| Compound | Symmetry | Case | Functional | Calculated smallest direct gap [eV] | expt. |
|---|---|---|---|---|---|
| ordered Ga0.25Al0.75N | C2/m, #12 | - | DD-RSH-CAM | 5.570 | Ga0.25Al0.75N (alloy, wurtzite, P63mc): band gap 5.25 eV (film, 300 K, deep-UV photoluminescence) |
| Ag2SiSe3 | P21/c, #14 | uniaxial [010] strain of -3.6% | EV93 | 1.447 | - |
| LaLu3O6 | Pmn21, #31 | -1% isotropic strain within the (100) plane | HSE06 | 3.976 | - |
| Be4SO3 | Amm2 | -2% biaxial strain in the (001) plane | HSE06 | 4.043 | - |
| BaYNO | P4/mmm, #123 | - | HSE12s | 0.962 | - |
| BeCdGeS3O | P1, #1 | +2% equibiaxial strain in (010), other strain components zero | PBEsol | 1.773 | - |
| ScMoN3 | Ama2, #40 | - | HSE06 | 2.326 | - |
| AlN | F-43m, #216 | -1.5% isotropic strain within the (001) plane | WC | 4.128 | AlN (F-43m): smallest direct gap 5.93 eV (film, spectroscopic ellipsometry) |
| CuAuGa2S4 | I-4, #82 | constrained to the CuAuAl2S4 lattice | M06-2X | 4.766 | - |
| MgCdZnO3 | P3m1, #156 | uniaxial [1-100] strain of +1.5% | HSE06 | 1.985 | - |
| ordered Mg0.5Hg0.25Zn0.25Te | P3m1, #156 | - | HSE06 | 1.484 | - |
| YTaN2O | Fmm2, #42 | constrained to the LaTaN2O lattice | LDA | 1.566 | unstrained YTaN2O (alloy, Pnma): band gap 2.1 eV (diffuse reflectance) |
| La3O4Br | P4/mmm, #123 | - | HSE06 | 4.204 | - |
| SrBa2PbTeSe3 | Pm, #6 | - | HSE06 | 2.885 | - |
| ScInSe2 | P63/mmc, #194 | +2% equibiaxial strain in (0001), other strain components zero | GW (G0W0 from HSE06) | 2.267 | - |
| CdGeAs2 | I-42d, #122 | constrained to the ZnGeAs2 lattice | HISS | 1.661 | unstrained CdGeAs2 (I-42d): band gap 0.53 eV |